Q: What does r²SCAN+rVV10 give for HfPd2 (Fddd)?
A: The near-Fermi-level density of states (DOS, window half-width ≈ 0.2 eV) is 0.259 states/eV per atom.

Task: estimate the rSCAN result for Mg2CuGaSe4 (I-42m) (+0.8% uniaxial strain along [110]).
Answer: theoretical lowest direct band-gap energy E_dir 1.391 eV

Q: What does PBEsol give for NaLiCd2I6 (Cm)?
A: The volume per atom is 36.7 Å³/atom.

Task: estimate the PBEsol result for MnRh2Al3 (P4/mmm) (+1.5% biaxial strain in the (001) plane).
Answer: lowest zone-center optical phonon frequency (negative if imaginary) 120.1 cm^-1

Task: estimate the GFN1-xTB (tight binding) result for tungsten triselenide (Im-3) (-3% biaxial strain in the (001) plane, other dimensions held).
Answer: E_strain 32.88 meV per atom and mean in-plane normal stress in the tension-positive convention -9.189 GPa

Q: What does PBEsol give for CsTlHgS2 (P2/c)?
A: The average high-frequency dielectric constant is 5.381 and the direction-averaged n(0) is 2.320.

Q: What does r2SCAN give for BaPb3S4 (Cmmm) (+0.8% uniaxial strain along [010])?
A: The a is 8.606 Å, the length of lattice vector b is 12.27 Å, the cell length c is 4.306 Å, the density ρ is 6.481 g/cm³, the average nearest-neighbor distance is 3.023 Å and the shortest Pb–X distance (X in the first shell) is 2.990 Å.

Q: What does PBEsol give for PbMgSnSe3 (Imm2) (remark: doubtful)?
A: The average high-frequency dielectric constant is 17.67 and the direction-averaged n(0) is 4.204.

Q: What does HSE03+SOC give for ZrNbSi (Ima2)?
A: The near-Fermi-level density of states (DOS, window half-width ≈ 0.2 eV) is 0.538 states/eV per atom.

Task: estimate the HSE06 result for HfPtPd2 (P4/mmm).
Answer: near-Fermi-level density of states (DOS, window half-width ≈ 0.2 eV) 0.095 states/eV per atom, VRH shear modulus G 104.9 GPa, aggregate Young's modulus Y (VRH) 269.9 GPa, c11 329.5 GPa, c12 162.7 GPa and c13 148.6 GPa

Task: estimate the HSE06 result for WC-type tungsten mononitride (+2.25% shear strain between [0001] and [1-100]) (remark: without LO-TO splitting).
Answer: top zone-centre optical mode 525 cm^-1

Task: estimate the r2SCAN result for Ta2CrMn2Re (C2/m) (remark: doubtful).
Answer: net magnetic moment μ 0.68 μB per atom

Task: estimate the PET-OMat-S (machine-learned potential) result for BeO (F-43m) (+1.5% biaxial strain in the (001) plane).
Answer: lattice thermal conductivity at room temperature, averaged over x, y and z 325.6 W/(m K), κ_L (⊥ c, 300 K) 327.4 W/(m K), lattice thermal conductivity in the c direction at room temperature 322.0 W/(m K) and directionally averaged lattice thermal conductivity at room temperature without isotope scattering 333.5 W/(m K)
As measured, unstrained BeO (P63mc) has a thermal conductivity of 272 W/(m K) (300 K, 99.5% BeO) and a thermal conductivity of 220 W/(m K). As measured, unstrained BeO (bromellite, P63mc) has a thermal conductivity of 370 W/(m K) (in the basal plane).

Task: estimate the rMS-RPBEl result for Ti4ZnInN2 (P-6m2) (remark: doubtful: it includes the strain energy of another functional's geometry).
Answer: formation enthalpy -1.01 eV atom⁻¹

Task: estimate the r2SCAN result for MgB2C2 (Pnnm).
Answer: a 4.617 Å, length of lattice vector b 7.202 Å, cell length c 2.766 Å, density ρ 2.526 g/cm³, average nearest-neighbor distance 1.721 Å and average nearest-neighbor distance around Mg (CN = 12) 2.395 Å

Task: estimate the HSE06+D3(BJ) result for N2S3O (Cc) (at 8 GPa).
Answer: volume per atom 13.7 Å³/atom

Q: What does WC give for BaCaMg (I4mm) (+2% biaxial strain in the (110) plane, other dimensions held) (remark: doubtful: it relaxed to a cell whose proportions differ from the given one's by over 8%)?
A: The near-Fermi-level density of states (DOS, window half-width ≈ 0.2 eV) is 0.892 states/eV per atom, the mean carrier speed at the Fermi energy is 3.738 10⁵ m/s, the E_strain is 4.659 meV per atom and the mean in-plane normal stress in the tension-positive convention is 0.961 GPa.

Q: What does r²SCAN+SOC give for Ba2SrMgS4 (P2/m)?
A: The volume per atom is 27.7 Å³/atom.

Q: What does r2SCAN give for RuAl3 (Cmcm) (on the lattice of NiAl3)?
A: The theoretical bandgap is 0.00 eV.

Q: What does TM give for K2PtO2 (Cmc21) (remark: doubtful)?
A: The hole effective mass (harmonic mean over directions) is 2.255 m₀.

Task: estimate the PBEsol result for CoB2 (P63/mmc).
Answer: volume per atom 7.6 Å³/atom

Task: estimate the r²SCAN+D4 result for SrGa4O7 (C2/c) (-0.8% uniaxial strain along [001]).
Answer: theoretical bandgap 3.23 eV

Task: estimate the PBEsol result for Sc3C2 (P-3m1).
Answer: formation enthalpy -0.50 eV atom⁻¹

Task: estimate the HSE06 result for Li2Ga (Cmcm).
Answer: formation enthalpy -0.32 eV atom⁻¹
Experimentally, it has a formation enthalpy of -73.8 kJ/mol (by direct reaction calorimetry).

Task: estimate the PBE0 result for ScSH (P-6m2).
Answer: theoretical lowest direct band-gap energy E_dir 2.396 eV

Task: estimate the rVV10 result for Y3ScS6 (Cm).
Answer: formation enthalpy -2.14 eV atom⁻¹

Q: What does rev-vdW-DF2 give for In3GaAlP5 (Cm) (at 2 GPa)?
A: The theoretical bandgap is 1.05 eV.

Task: estimate the HSE06 result for indium(II) sulfide (Pnnm).
Answer: theoretical bandgap 2.20 eV
Experiment gives it a band gap of 1.9 eV (single crystal, 300 K, optical measurements).

Q: What does HSE06 give for Mg4NiCu (I422) (remark: without LO-TO splitting)?
A: The top zone-centre optical mode is 276 cm^-1.

Q: What does PBEsol give for La3YO8 (Cm)?
A: The volume per atom is 14.4 Å³/atom.

Q: What does r2SCAN give for PtCuAl6 (P4/mmm)?
A: The density ρ is 5.931 g/cm³, the average nearest-neighbor distance is 2.718 Å, the a is 5.497 Å, the cell length c is 3.896 Å and the mean bond length between the Pt site and its 12 nearest neighbours is 2.769 Å.

Q: What does LDA give for HfRhPtIn (I-4m2)?
A: The near-Fermi-level density of states (DOS, window half-width ≈ 0.2 eV) is 0.293 states/eV per atom and the mean carrier speed at the Fermi energy is 2.811 10⁵ m/s.